First-principles data

Calculations on 3R-indium monoselenide (uniaxially strained by -2% along [1-100]) with GW (G0W0@HSE06) yield a calculated band gap of 1.72 eV. As measured, unstrained InSe (R3m) has a band gap of 1.26 eV (300 K, Photoluminescence).

Calculations on Al₂GaCo₃ in #123 with MACE-MPA-0 (machine-learned potential) yield a lowest optical phonon at the zone centre (negative if imaginary) of 139.4 cm⁻¹.

Calculations on HgNaSbTe₄ in #82 with MACE-MPA-0 (machine-learned potential) (remark: doubtful: it relaxed to a cell whose proportions differ from the given one's by over 8%) yield a volume of 40.6 Å³ per atom.

Calculations on NaRbS in #129 (with the lattice vectors of CsNaS) with DFT-PBEsol yield a calculated smallest direct gap of 2.140 eV.

With PET-OMAD-S (machine-learned potential), we obtain for SnAlW₃Nb₃ in #146 an elastic constant C44 of 98.99 GPa, a Poisson's ratio (Hill average) of 0.314, a longitudinal speed of sound in a polycrystal of 5.032 km/s, a transverse speed of sound in a polycrystal of 2.622 km/s and an elastic Debye temperature of 341.6 K.

With DD-r2SCANH, we obtain for CsNbF6 in R-3m a calculated band gap of 11.24 eV.

Calculations on ZnMoNb₂ in #123 with DFT-PBEsol yield a resistivity times mean free path, ρλ (in the basal plane) of 13.10 10⁻¹⁶ Ω m², a resistivity times mean free path, ρλ (along c) of 16.13 10⁻¹⁶ Ω m², a Poisson's ratio (Hill average) of 0.317, a longitudinal speed of sound in a polycrystal of 5.723 km/s, a transverse speed of sound in a polycrystal of 2.960 km/s and an elastic Debye temperature of 391.3 K.

With DFT-PBEsol, we obtain for zirconium dioxide in #137 (under 10 GPa pressure) a bulk modulus of 242 GPa. In experiments on ZrO2 (P21/c), the bulk modulus is 159 GPa (powder, 298 K, synchrotron X-ray diffraction under hydrostatic pressure).

Calculations on Au₈La₂SrBa in #71 with rVV10 yield a density of states within about 0.4 eV of the Fermi level of 0.579 states/eV per atom.

With DFT-r2SCAN, we obtain for GaAlS2Se in Cm (-0.5% biaxial strain in the (100) plane) a volume of 22.9 Å³ per atom.

Calculations on Cu₃Ag₅ in #123 with DFT-HSE06 (remark: doubtful: it includes the strain energy of another functional's geometry) yield an energy of formation of 0.07 eV per atom.

Calculations on GeSiC in #44 (uniaxially strained by +3% along [100]) with GFN1-xTB (tight binding) (remark: without LO-TO splitting) yield a top optical phonon of 544 cm⁻¹.

Calculations on RbNaLi2Se2 in P4mm with TASK yield a mean electron mass of 0.37 electron masses.

With DFT-r2SCAN, we obtain for CdZnGeS4 in I-4 a volume of 22.4 Å³ per atom.

With WC, we obtain for ZrRuTe in F-43m (+1.6% uniaxial strain along [111]) an energy relative to the unstrained cell of 2.763 meV/atom and a uniaxial stress, positive in tension of 2.646 GPa.

With PBEsol on HSE06 bands with spin–orbit coupling, we obtain for SrBa₂As₂ in #164 an electron mobility at 300 K (mean over directions) of 61.93 cm²/(V s), an electron mobility at 300 K (in the basal plane) of 66.86 cm²/(V s), an electron mobility at 300 K (along c) of 52.05 cm²/(V s), a hole mobility at 300 K (mean over directions) of 32.98 cm²/(V s), a hole mobility at 300 K (in the basal plane) of 13.86 cm²/(V s) and a hole mobility at 300 K (along c) of 71.22 cm²/(V s).